DFT results

Compound; Symmetry; Functional; Result; lab value
Lu₃Ni₃Pb₄; I4̄3d; r2SCAN; formation energy from the elements -0.3 eV atom⁻¹; -
WMo₃Si₈; P4/mmm; r2SCAN; bulk modulus B0 223 GPa; -
Cs₂BaCaSb₂; P4̄m2; r²SCAN+rVV10; computed energy band gap 1.5 eV; -
NiAs-type TiSb; P6₃/mmc; PBE; "shear modulus 45 GPa; modulus of elasticity in tension 116 GPa"; -
PdPtCuZn; F4̄3m; r2SCAN; "crystallographic density Dx 13.14 g/cm³; signed distance to the hull of all other phases (positive above) -14 meV atom⁻¹; cohesive energy of the solid 4.22 eV atom⁻¹; Fermi-level density of states 0.17 per eV per atom"; -
Rh₃HgPb₂; P6/mmm; r2SCAN; net spin moment 0.0 μB per atom; -
Fr₂TiF₆; Fm3̄m; HSE06; "computed minimum direct band gap 7.42 eV; crystallographic density Dx 4.90 g/cm³; signed distance to the hull of all other phases (positive above) -69 meV atom⁻¹"; -
RaBaSiS₄; Pnma; r²SCAN+rVV10; cell volume per atom 27 Å^3/atom; -
lacroixite (NaAl(PO₄)F); -; r2SCAN; cell volume per atom 10 Å^3/atom; volume = 10.22 Å³/atom (diffraction)
BaPtIn₂; Cmcm; r2SCAN; net spin moment 0.0 μB per atom; -
BaCd2Sb2; P-3m1; r2SCAN; formation energy from the elements -0.7 eV atom⁻¹; -
Cs₂ZnSnO₄; I4̄; HSE06; computed energy band gap 3.8 eV; -
ReTeCl; P1̄; r²SCAN+rVV10; net spin moment 0.0 μB per atom; -
RhGe2Se6; P-31m; r2SCAN; net spin moment 0.0 μB per atom; -
La₄AuSbO₄; Cmmm; PBE; "crystallographic density Dx 6.97 g/cm³; signed distance to the hull of all other phases (positive above) -54 meV atom⁻¹; cohesive energy of the solid 6.21 eV atom⁻¹"; -
Na2Fe(SO4)2; C2; r2SCAN; formation energy from the elements -1.7 eV atom⁻¹; -